Within DFT-LDA, GaVO4 (space group Cmmm) is found to have a computed band gap of 0.35 eV.
Within PET-OMat-S (machine-learned potential), PtMo2Si2 (space group C2/m) is found to have a formation energy of -0.31 eV/atom.
Mg2AuInS4 (space group I-42m) (+2% biaxial strain in the (001) plane) was studied in HSE06 hybrid DFT, where its strain normal to the (001) plane equals -2.970 %.
ordered Ga0.75Al0.25Se0.625S0.375 (space group P3m1) (external pressure of 2 GPa) was studied in HSE06+D3, where its computed band gap equals 1.63 eV.
Within HSE06 hybrid DFT, BaZrPd2Sb2 (space group P-3m1) is found to have a computed band gap of 0.00 eV.
Within PBEsol+D3(BJ), P (space group R-3m) (initial space group C2/m) is found to have a density of states within about 0.2 eV of the Fermi level of 0.146 states/eV per atom.
Within MACE-MPA-0 (machine-learned potential), HfRuFeGe (space group F-43m) is found to have a shear modulus (Hill average) of 93.70 GPa, a Young's modulus (Hill average) of 245.7 GPa, an elastic constant C11 of 337.8 GPa, an elastic constant C12 of 156.5 GPa, an elastic constant C44 of 95.78 GPa and a Poisson's ratio (Hill average) of 0.311.
Within DFT (PBEsol), monoclinic CoGe (space group C2/m) is found to have a bulk modulus of 173 GPa.
Within PBEsol+DMFT, ScMn2Al5 (space group I4/mmm) (ε_biax = +1.6% in the (001) plane, all other strains zero) is found to have a largest lasting moment of a d shell in the paramagnet of 2.744 μB and a largest instantaneous moment of a d shell of 3.103 μB.
Ru6CoSi7 (space group P4/mmm) was studied in MACE-MPA-0 (machine-learned potential), where its bulk modulus equals 298 GPa.
Within N12-SX, NaSeO4 (space group P-1) is found to have a computed band gap of 5.30 eV.
Pb2HgS2Cl2 (space group C2/m) was studied in DFT (PBEsol), where its electron effective mass equals 0.51 m_e.
Within PBEsol+D3(BJ)-ATM, Cd7Al (space group Fm-3m) is found to have a volume of 19.7 Å³/atom.
Within MS1, Pd5S5O3 (space group Cm) (remark: doubtful: it includes the strain energy of another functional's geometry) is found to have a formation energy of -0.23 eV/atom.
Within r2SCAN meta-GGA, Co3N (space group P6322) (-0.5% equibiaxial strain in (11-20)) is found to have a density of states within about 0.2 eV of the Fermi level of 0.927 states/eV per atom, a spin polarisation near the Fermi level of -67.27 % and a largest spin moment on one atom of 1.308 μB.
Within MACE-MPA-0+D3(BJ) (machine-learned potential), In4Bi2Se9 (space group P-1) is found to have a shear modulus (Hill average) of 16.76 GPa, a Young's modulus (Hill average) of 43.20 GPa and a Poisson's ratio (Hill average) of 0.289.
InH3 (space group R-3c) (external pressure of 10 GPa) was studied in DFT (PBEsol), where its volume equals 8.7 Å³/atom.
rhombohedral UCaO4 was studied in r2SCAN meta-GGA, where its volume equals 12.7 Å³/atom.
Co2PdSiO4 (space group Fmm2) (ε_biax = +3% in the (001) plane, all other strains zero) was studied in mBEEF, where its magnetic moment equals 0.75 μB/atom.
LiBSe2 (space group I-42d) was studied in r2SCAN meta-GGA, where its volume equals 17.7 Å³/atom.
Within r2SCAN meta-GGA, TiHf2VO8 (space group C222) (+2% biaxial strain in the (100) plane) is found to have a spin polarisation near the Fermi level of 98.42 %, a largest spin moment on one atom of 0.880 μB and a mean in-plane stress, positive in tension of 4.171 GPa.
AgAlGeS4 (space group I-4) was studied in PET-OMAD-S+D3(BJ) (machine-learned potential), where its lowest optical phonon at the zone centre (negative if imaginary) equals 59.86 cm⁻¹.
Within r2SCAN meta-GGA, ordered Sn0.5Ge3.5C (space group I-4m2) (-0.75% strain applied along the [100] axis) is found to have a lattice constant c of 27.62 Å, a density of 5.663 g/cm³, a mean distance to the nearest neighbour of 2.253 Å, a shortest distance from Ge to its first shell of neighbours of 2.118 Å, a longest distance from Ge to its first shell of neighbours of 2.393 Å and a mean transverse strain of 0.216 %.
Within DFT (PBEsol), BaCoRhP2 (space group I-4m2) is found to have a bulk modulus of 95 GPa.
MgZrCoRh (space group P-42m) was studied in MACE-MPA-0 (machine-learned potential), where its bulk modulus equals 125 GPa.
When Mg2GeO4 (Fd-3m) is measured, the highest zone-centre phonon is 777 cm⁻¹ (powder, Raman). Within rigid-ion Morse (force field), Mg2GeO4 (space group I-42d) (remark: without LO-TO splitting) is found to have a highest zone-center phonon of 873 cm-1.
Within AM05, K2Cu (space group P6/mmm) is found to have a density of states within about 0.2 eV of the Fermi level of 0.355 states/eV per atom, a mean Fermi velocity of 6.897 10⁵ m/s, an elastic constant C11 of 17.08 GPa, an elastic constant C12 of 18.37 GPa, an elastic constant C13 of 2.60 GPa and an elastic constant C33 of 27.75 GPa.
ordered In0.375Ga0.625As (space group R3m) (external pressure of 1 GPa) was studied in SevenNet-0 (machine-learned potential), where its volume equals 25.5 Å³/atom.
Within r2SCAN meta-GGA, Ni2CuSn (space group P4/mmm) is found to have an elastic Debye temperature of 372.0 K.
InNbS3 (space group P21/m) (ε_biax = +1% in the (100) plane, all other strains zero) was studied in HSE06+D3(BJ), where its computed band gap equals 0.00 eV.
C14H24CoN2O15P4 (space group C2/c) was studied in optB88-vdW+U, where its largest spin moment on one atom equals 2.784 μB.
Within vdW-DF-cx, Cu2HgSnSSe3 (space group Cm) (-0.5% strain applied along the [001] axis) is found to have an energy relative to the unstrained cell of 0.092 meV/atom and a uniaxial stress, positive in tension of -0.233 GPa.